Calculated properties

Compound, Symmetry, System, observed, Functional, Remark, Calculated E_gap [eV]
VHf2NbC4, "Pmmm, No. 47", "(001) biaxial strain, ε = -1%", -, DFT (r2SCAN), -, 0.0
ordered Hf0.5Ti0.5I4, "P2, No. 3", -, -, DFT (PBE), -, 1.0
Ga5BN3P3, "Cm, No. 8", -, -, r2SCAN+SOC, -, 0.0
tetragonal lanthanum dicarbide, -, +0.8% axial strain in the [001] direction, "unstrained LaC2 (I4/mmm): band gap = 0 eV (a metal, no gap)", WC, -, 0.0
CoNiSi2, "P21, No. 4", -, -, DFT (r2SCAN), -, 0.0
tausonite (strontium titanate), -, -, band gap = 3.2 eV (298 K), GW (G0W0 from LDA), -, 3.4
In2GaAlO6, "Cm, No. 8", -, -, HSE06@PBE, -, 3.4
chalcopyrite magnesium germanium phosphide, -, -, "MgGeP2 (sphalerite, F-43m): band gap = 2.0 eV", HSE06@PBE, -, 2.2
Al2Pt, "I4/mcm, No. 140", constrained to the Al2Cu lattice, "unstrained Al2Pt (Fm-3m): band gap = 0 eV (a metal, no gap)", DFT (r2SCAN), -, 0.0
LiGaSSe, -, 2D form, -, BLYP, -, 0.5
AgInAsCl, "I212121, No. 24", "(001) biaxial strain, ε = -2%", -, PW91, doubtful: the gap is so narrow that the bands may be crossed or inverted, 0.0
ordered AlP0.25As0.75, "P-43m, No. 215", -1% axial strain in the [001] direction, -, GW (G0W0 from PBE), -, 1.8